Simulation summary

DFT-LDA gives RuNi₂AlC [P4/mmm] a DOS near E_F (about ±0.2 eV) of 0.480 states/eV per atom.

DFT (PBEsol) gives CoPdAs [F-43m] a DOS near E_F (about ±0.2 eV) of 0.821 states/eV per atom, a Fermi velocity averaged over the Fermi surface of 3.112 10⁵ m/s, a Voigt–Reuss–Hill shear modulus of 19.78 GPa, an E_VRH of 57.23 GPa, an E − E(P4/nmm) of 236.8 meV per atom and a polycrystalline Poisson's ratio ν (Hill average) of 0.446.

BEEF-vdW gives TiCu5 [F-43m] (+1% uniaxial strain along [110]) a DOS near E_F (about ±0.2 eV) of 0.713 states/eV per atom, a strain energy of 0.600 meV per atom and an applied uniaxial stress (σ > 0 for tension) of 1.543 GPa.

r2SCAN+rVV10 predicts that La₂PdP₂ [P6₃/mmc] (at 1.5 GPa) has a DOS near E_F (about ±0.2 eV) of 0.246 states/eV per atom.

r2SCAN meta-GGA predicts that InGa₂N₂Sb [P3m1] has a DOS near E_F (about ±0.2 eV) of 0.174 states/eV per atom.

DFT-LDA predicts that Ni₂Se [Cmcm] (-2% uniaxial strain along [001]) has a DOS near E_F (about ±0.2 eV) of 1.109 states/eV per atom.

HSE06 hybrid DFT predicts that UPt4Sn [F-43m] has a DOS near E_F (about ±0.2 eV) of 0.846 states/eV per atom, a spin polarization near E_F of 81.15 % and a maximum spin magnetic moment on a single atom of 2.179 μB.

vdW-DF2 predicts that antiperovskite Co₄N (at 8 GPa) has a DOS near E_F (about ±0.2 eV) of 1.445 states/eV per atom, a spin polarization near E_F of -79.02 % and a maximum spin magnetic moment on a single atom of 1.897 μB. Experiment gives Co4N (Pm-3m) an ordered moment of 1.48 μB (film, for Co, 300 K, XMCD).